- orthorhombic CdCu<sub>2</sub>SiS<sub>4</sub> (Pmn2<sub>1</sub>, orthorhombic): B3PW91 calculated largest E<sub>g</sub> near the Fermi energy 2.649 eV, calculated electronic gap between occupied and empty levels 2.649 eV [expt.: band gap 2.45 eV (wurtz-stannite, 300 K, indirect)]
- monoclinic MoWSTe<sub>3</sub> (Cm, monoclinic), point defect Ta<sub>W</sub>, 1 in every 4 substituted: r2SCAN+rVV10 a 6.927 angstrom, cell length b 27.86 angstrom, lattice constant c 3.458 angstrom, average distance from the impurity site to the 6 nearest atoms 2.757 angstrom, relative change in volume per atom 0.864 %
- Li2RuSnO6 (Pnn2), (100) surface, 7.4 Å film: DFT (PBEsol) surface energy σ 0.6 J/m^2
- monoclinic NiCo<sub>3</sub>Cr<sub>12</sub>Nb<sub>4</sub>Ta<sub>4</sub> (C2/m, monoclinic): DFT (r2SCAN) (remark: doubtful) volume 14 Å³/atom
- orthorhombic GaIn<sub>2</sub>As<sub>3</sub> (100) (Cmc2<sub>1</sub>, orthorhombic), 8.2 Å thick film: DFT (r2SCAN) EA 3.8 eV
- CsCl-type RuV, point defect Fe<sub>V</sub>, dopant: Fe, 25%: DFT (PBEsol) electronic density of states near the Fermi level (within about 0.4 eV) 1.282 states/eV per atom, DOS spin polarization near E<sub>F</sub> -19.45 %, M<sub>tot</sub> per cell 2.693 Bohr magnetons, largest local magnetic moment (spin contribution) 2.566 Bohr magnetons
- orthorhombic ZnRh<sub>2</sub>Y<sub>2</sub> (100) (Immm, orthorhombic), 10.2 Å thick film: HISS (remark: doubtful) electronic density of states near the Fermi level (within about 0.2 eV) 0.405 states/eV per atom
- orthorhombic Cu<sub>3</sub>NiPt (Imm2, orthorhombic): DFT (PBEsol) lowest Γ-point phonon frequency excluding acoustic modes (imaginary reported as negative) 89.92 cm-1
- monoclinic ZnMgSiO<sub>4</sub> (C2/m, monoclinic): hybrid DFT (HSE06) calculated largest E<sub>g</sub> near the Fermi energy 5.213 eV, calculated electronic gap between occupied and empty levels 5.213 eV
- cubic perovskite BaNbO3 (Pm-3m), Gd substituting for Ba, 1 in 8: hybrid DFT (HSE06) electronic density of states near the Fermi level (within about 0.4 eV) 0.188 states/eV per atom, largest local magnetic moment (spin contribution) 6.928 Bohr magnetons
- monoclinic Al<sub>2</sub>GaN<sub>3</sub> (C2/m, monoclinic), point defect P<sub>N</sub> (site 1 of 4), 1 in every 18 substituted: DFT (PBEsol) calculated largest E<sub>g</sub> near the Fermi energy 1.537 eV, calculated electronic gap between occupied and empty levels 1.537 eV [expt.: Al2GaN3 (alloy, P63mc): band gap 4.87 eV (film, optical transmittance and reflectance)]
- orthorhombic Al<sub>2</sub>Ti (100) (Pmmn, orthorhombic), 7.7 Å thick film: DFT (r2SCAN) surface energy σ 1.5 J/m^2
- orthorhombic Cu<sub>3</sub>Sr<sub>5</sub> (Fmmm, orthorhombic), point defect Pd<sub>Cu</sub> (8-fold site), 1 in every 12 substituted: DFT (r2SCAN) a 11.47 angstrom, cell length b 11.47 angstrom, lattice constant c 15.94 angstrom, average distance from the impurity site to the 8 nearest atoms 3.389 angstrom, relative change in volume per atom -0.803 %
- VTaO4 (P21/c), (001) surface, 10.0 Å film: r2SCAN+D3(BJ) VBM depth below vacuum 4.9 eV
- rhombohedral Al<sub>4</sub>NP<sub>3</sub> (11-20) (R3m, rhombohedral), 7.4 Å thick film: HISS calculated energy gap 2.6 eV
- tetragonal Zn<sub>2</sub>CdMg<sub>2</sub>Se<sub>5</sub> (100) (I-4m2, tetragonal), 8.2 Å thick film: hybrid DFT (HSE06) surface energy σ 0.4 J/m^2
- triclinic V<sub>2</sub>Bi<sub>4</sub>O<sub>11</sub> (P-1, triclinic), point defect Mo<sub>V</sub>, 1 in every 4 substituted: DFT (PBEsol) calculated largest E<sub>g</sub> near the Fermi energy 1.892 eV, calculated electronic gap between occupied and empty levels 0.000 eV
- monoclinic VMoTe<sub>4</sub> (Cm, monoclinic), two-dimensional (2D) nanosheet, 3 monolayers: DFT (r2SCAN) electronic density of states near the Fermi level (within about 0.2 eV) 0.456 states/eV per atom
- LaFe2C2 (Fddd), (010) surface, 6.4 Å film: DFT (r2SCAN) surface energy σ 1.5 J/m^2
- Sr2PtH4 (I4/mmm), neutral Sr vacancy, 35-atom cell, from the pure elements: r2SCAN+D3(BJ) formation enthalpy 6.0 eV
- tetragonal TaKO<sub>3</sub> (P4mm, tetragonal): DFT (PBEsol) bulk modulus K 201 GPa [expt.: TaKO3 (cubic perovskite, Pm-3m): bulk modulus 235 GPa (adiabatic)]
- Cs2LiBi (Cmcm), neutral Li vacancy, 32-atom cell, from the pure elements: DFT (r2SCAN) formation enthalpy 1.5 eV
- monoclinic Mn<sub>2</sub>PtPd<sub>2</sub>Co<sub>4</sub> (C2/m, monoclinic): DFT (r2SCAN) electronic density of states near the Fermi level (within about 0.4 eV) 0.675 states/eV per atom, DOS spin polarization near E<sub>F</sub> -54.89 %, largest local magnetic moment (spin contribution) 3.720 Bohr magnetons
- MgLaIr2Ge2 (P-3m1), Ca substituting for La, 1 in 6: SCAN+rVV10 electronic density of states near the Fermi level (within about 0.4 eV) 0.466 states/eV per atom